Computed values

Calculations on the iron aluminum boride Fe₂AlB₂ (space group Cmmm) (under uniaxial strain of +2.4% in the [100] direction) with MS-PBEl yield a volume of 9.2 Å³/atom. As measured, unstrained Fe2AlB2 (Cmmm) has a volume of 9.28 Å³/atom (diffraction).
Calculations on In₂Al₆Sb₅As₃ (space group P3m1) (biaxial ε∥ = -1.5%, (0001) plane) with r2SCAN+rVV10 yield a volume of 27.5 Å³/atom.
With r2SCAN, we obtain for Ta6S (space group P-1) a volume of 17.5 Å³/atom. Experiment gives it a volume of 17.26 Å³/atom (diffraction).
Calculations on C₃₀H₁₈ (space group P2₁/c) with r2SCAN+D3(BJ) yield a volume of 9.1 Å³/atom. Experiment gives C30H18 (P21/c) a volume of 9.30 Å³/atom (100 K, diffraction).
Calculations on the titanium tantalum sulfide Ti₂TaS₆ (space group C2/m) with rVV10 yield a volume of 19.7 Å³/atom.
Calculations on TaV₂Rh₃Ni₆ intermetallic (space group C2/m) (biaxial ε∥ = +4.5%, (100) plane) with r2SCAN yield a volume of 12.9 Å³/atom.
With EAM (force field), we obtain for FePd₄Ni₄ intermetallic (space group C2/m) (biaxial ε∥ = +1%, (100) plane) a volume of 13.1 Å³/atom.
With r2SCAN+D3(BJ), we obtain for the magnesium cadmium bromide Mg₂CdBr₆ (space group C2/m) a volume of 27.3 Å³/atom.